Compound  Space group  Case  Method  Remark  Calculated band gap [eV]  measured
cubic perovskite PbTiO3  -  -  HSE06  -  2.70  -
TaVSe5  I4mm  constrained to the TaNbSe5 lattice  LDA  -  0.00  -
TiYAl2O6  P-3m1  under +2.25% shear between [1-100] and [0001]  PBE  -  0.00  -
SnWO5  Pmc21  +0.8% (100) biaxial strain  PBE  -  1.64  -
ordered HfSn0.5Ge0.5O4  Immm  under 7.5 GPa pressure  PBE  -  2.25  -
Al2PAs  P-4m2  +2.4% biaxial strain in the (001) plane, other dimensions held  HSE06@PBE  -  2.01  -
CoFe3B4  Pm  -1.2% (010) biaxial strain  PBEsol  -  0.00  -
Pd8PI  P-4  -  PBEsol  -  0.00  -
PbSn4Se5  I4/mmm  -  HSE06  doubtful: the gap is so narrow that the bands may be crossed or inverted  0.14  -
InTaAs2Cl2  Pm  -  LDA  -  0.00  -
AlTaO4  Cmc21  (001) biaxial strain, ε∥ = +2.25%, ε⊥ = 0  PBE  -  2.98  -
ScFe6Ge6  P6/mmm  under +1.5% shear between [1-100] and [11-20]  PBE  -  0.00  -
FeCoPt2  F-43m  -  revPBE  -  0.00  -
Ba3Zr2O7  I4/mmm  -  HSE03  -  4.43  -
Sn3GeSi3  Cm  -  PBEsol  -  0.00  -
wurtzite ZnO  -  -3% (11-20) biaxial strain  HSE06@PBE  -  2.47  unstrained ZnO (wurtzite, P63mc): band gap 3.37 eV (bulk)
CdAl2HfO6  P-3m1  +1.5% (0001) biaxial strain  HSE06@PBE  -  3.40  -
cubic AlN  F-43m  +2.4% uniaxial deformation along [111], cell otherwise fixed  PBE0  -  5.18  unstrained AlN (zincblende, F-43m): band gap 5.34 eV
Pb3Zr2TiO9  Amm2  -  r2SCAN  -  2.99  -
Mg5ZnO6  P2/m  ε_[001] = -2.4%, uniaxial  HSE06@PBE  -  5.40  -
Li3Ag  Fm-3m  (001) biaxial strain, ε∥ = +2.4%, ε⊥ = 0  PBEsol  -  0.00  -
LiOsCa2O6  Fm-3m  at 6 GPa  PBEsol  -  0.00  -
In2Ga4Se3S3  -  isolated sheet, uniaxially strained by +1.5% along a shortest lattice vector  HSE06@PBE  -  2.68  -
Cd2ZnSe3  I-4m2  (001) biaxial strain, ε∥ = +3%, ε⊥ = 0  GLLB-SC  -  1.37  unstrained Cd2ZnSe3 (alloy, P63mc): band gap 1.99 eV (295 K, photoluminescence)
SrWO4  I41/amd  -  HSE06@PBE  -  6.32  -
CuAlCl4  P2/m  +2.4% uniaxial deformation along [100], cell otherwise fixed  HSE06  -  3.57  unstrained CuAlCl4 (P-42c): optical gap 4.3 eV (powder, diffuse reflectance edge)
CuGaOTe  R3m  under 2 GPa pressure  AM05  -  0.00  -
ordered Sc0.5Al0.5N  R-3m  -  PBE  -  0.52  -
TaNbO5  P1  67% unlike-species pairs, P1 ordering  r2SCAN  doubtful: the cells may differ in a second way, such as a distortion that only some of them made, so their differences needn't come from the stated change  2.74  -
ordered Sn0.75Ge0.25S2  -  isolated sheet, uniaxially strained by +3% along a shortest lattice vector  PBEsol  -  1.04  -
La5ScO9  Cm  -  PBEsol0  -  5.94  -
cubic BaSnO3  -  -  PBE+D3(BJ)  -  0.72  band gap 3.15 eV (powder, diffuse reflectance)